DFT results

With DFT (PBEsol), we obtain for wurtzite AlN (P63mc) (-2% uniaxial strain along [0001]) a mean atomic volume of 10.3 Å3/atom. In experiments on unstrained AlN (P63mc), the volume is 10.43 Å³/atom (diffraction).